DFT results

Task: estimate the PBE+D2 result for the (110) surface plane of tetragonal MoGeSi (I4mm) (film thickness 9.2 Å) (remark: doubtful: it includes the strain energy of another functional's geometry).
Answer: surface energy γ 2.51 J/m2

Task: estimate the GGA-PBEsol result for MgBC (P-6m2).
Answer: cell parameter a 2.846 Å and length of lattice vector c 3.703 Å

Task: estimate the r²SCAN result for the (100) surface plane of monoclinic Ni2GeSi (P2_1) (film thickness 9.2 Å).
Answer: calculated band gap 0.00 eV

Q: What does PW91 give for trigonal MnPdTe2 (P-3m1)?
A: The average DOS within approximately ±0.2 eV of the Fermi level is 0.470 states/eV per atom, the spin polarisation near the Fermi level is 25.72 % and the maximum site-projected spin moment is 3.808 μ_B.

Q: What does LDA give for a sheet of Ge2SSe (P21/m) (1 layer)?
A: The calculated band gap is 1.26 eV.
Experiment gives bulk Ge2SSe (alloy, Pnma) a band gap of 1.28 eV (optical absorption).

Task: estimate the LDA result for hexagonal Ni2Al5 (P6_3/mmc) (remark: doubtful: it includes the strain energy of another functional's geometry).
Answer: formation enthalpy -0.44 eV per atom

Q: What does LDA give for orthorhombic Sc3Al2N5 (Immm) (remark: doubtful: it includes the strain energy of another functional's geometry)?
A: The formation enthalpy is -1.98 eV per atom.

Q: What does r²SCAN give for a neutral Si vacancy (site 1 of 7) in SnSi7Ge8 (P1) (32-atom cell, from the pure elements) (remark: doubtful: it includes the strain energy of another functional's geometry)?
A: The energy of formation is 3.01 eV.

Task: estimate the PET-OMAD-S (machine-learned potential) result for the As_Si defect (next to 2 C) in tetragonal Si3C (P-4m2) (+1.2% biaxial strain in the (001) plane, 1/24 doping).
Answer: ΔE_sub 1.23 eV

Task: estimate the SCAN result for the Va_Te^{0} defect (next to 4 Bi, 1 In and 1 Sb) in a sheet of Bi2InSbTe6 (20-atom supercell, referenced to the pure elements) (remark: doubtful: it includes the strain energy of another functional's geometry).
Answer: energy of formation 1.62 eV

Q: What does MACE-MPA-0 (machine-learned potential) give for rhombohedral ScInAl2O6 (R3)?
A: The bulk modulus is 170 GPa.

Q: What does GGA-PBE give for orthorhombic Ag2CuAl2 (Immm)?
A: The bulk modulus is 97 GPa.

Task: estimate the PBE+D3(BJ) result for the (11-20) surface of Ga3Al2PAs4 (R3m) (6.0 Å film).
Answer: calculated band gap 0.40 eV

Task: estimate the GGA-PBEsol result for the (11-20) surface plane of hexagonal CsLuS2 (P6_3/mmc) (film thickness 9.9 Å).
Answer: calculated lowest direct bandgap 2.087 eV

Task: estimate the AM05 result for orthorhombic BiSeI (bismuth selenoiodide) (Pnma) (remark: doubtful: it relaxed to a cell whose proportions differ from the given one's by over 8%).
Answer: CBM effective mass 0.42 mₑ

Q: What does PET-MAD-S 1.6 (machine-learned potential) give for the Hf_Zr defect (site 3 of 3) in monoclinic Zr5Al2C3 (C2/m) (1 out of 15)?
A: The ΔE_sub is -0.05 eV.

Task: estimate the GGA-PBE result for the Va_Ga^{0} defect (next to 2 Bi and 2 P) in tetragonal Ga3P2Bi (I-4m2) (periodic cell with 30 atoms).
Answer: mean outward NN displacement Δr around the defect -0.284 Å and max. displacement of host atoms 0.484 Å

Task: estimate the GGA-PBE result for the B_C defect in rhombohedral Zr2CN (R-3m) (x_B = 25%).
Answer: average DOS within approximately ±0.4 eV of the Fermi level 0.249 states/eV per atom

Q: What does PET-MAD-S 1.6 (machine-learned potential) give for monoclinic LiAg3Br4 (C2/m)?
A: The polycrystalline shear modulus in the Voigt-Reuss-Hill approximation is 11.90 GPa and the Hill Young's modulus EH is 32.45 GPa.

Q: What does r2SCAN+D4 give for cubic NaCd2Ga (F-43m) (remark: doubtful: the cell and its end members may not have kept one structure)?
A: The ΔE_mix vs. Fm-3m NaCd3 and Fm-3m NaGa3 is 21.27 meV/atom.

Task: estimate the LDA result for a slab model of the (001) surface of W2MoSi6 (thickness ≈ 10 Å, indexed as {100} in the underlying tetragonal cell, Ta substituted for the outermost W).
Answer: calculated band gap 0.00 eV

Q: What does PBE+D3(BJ) give for a sheet of 1T-HfSe2 (P-3m1) (4 layers)?
A: The calculated lowest direct bandgap is 1.377 eV.
When bulk HfSe2 (1T, P-3m1) is measured, the smallest direct gap is 2.02 eV (reflectivity).

Q: What does LDA give for the (11-20) surface plane of rhombohedral In5As4Sb (R3m) (film thickness 4.4 Å)?
A: The EA is 3.78 eV.

Task: estimate the r²SCAN result for an ultrathin sheet of MoSSe.
Answer: EA 4.21 eV